{"formula": "rhombohedral Cu₃SrK₂F₁₂", "sg": "R-3m", "xc": "DFT (r2SCAN)", "volume [Å³ per atom]": 14.3}
{"formula": "triclinic C₆H₁₆CaN₁₄O₁₀", "sg": "P-1", "xc": "r2SCAN+rVV10", "volume [Å³ per atom]": 10.1, "experiment": "volume = 10.54 Å³/atom (116 K, diffraction)"}
{"formula": "orthorhombic copper magnesium tin selenide", "sg": "Pmn2₁", "xc": "DFT (r2SCAN)", "volume [Å³ per atom]": 24.0}
{"formula": "monoclinic NpPa₂K₃Se₆", "sg": "C2/m", "xc": "r2SCAN+rVV10", "volume [Å³ per atom]": 29.3}
{"formula": "Ce2HS2F", "sg": "P-6m2", "xc": "DFT (r2SCAN)", "volume [Å³ per atom]": 18.3}
{"formula": "tetragonal Sn₆Ga₂Ba", "sg": "P4/mmm", "xc": "DFT (r2SCAN)", "volume [Å³ per atom]": 27.2}
{"formula": "orthorhombic W₂Gd₂O₉", "sg": "Pbcn", "xc": "DFT (r2SCAN)", "volume [Å³ per atom]": 13.3}
{"formula": "Pt12CuSn3", "sg": "P4/mmm", "xc": "DFT (r2SCAN)", "volume [Å³ per atom]": 15.8}
{"formula": "C6H6Cl2N4O2", "sg": "P-1", "xc": "r2SCAN+rVV10", "volume [Å³ per atom]": 11.4, "experiment": "volume = 11.90 Å³/atom (150 K, diffraction)"}
{"formula": "monoclinic K₂Zn₃Se₄O₁₂", "sg": "C2/c", "xc": "DFT (r2SCAN)", "volume [Å³ per atom]": 16.1, "experiment": "K2Zn3Se4O12 (P21/c): volume = 16.41 Å³/atom (273 K, diffraction)"}
{"formula": "rhombohedral Cs₂HF", "sg": "R-3m", "xc": "r2SCAN+rVV10", "volume [Å³ per atom]": 28.4}
{"formula": "tetragonal Cd₄LaBa₃", "sg": "P4/mmm", "xc": "DFT (r2SCAN)", "volume [Å³ per atom]": 35.8}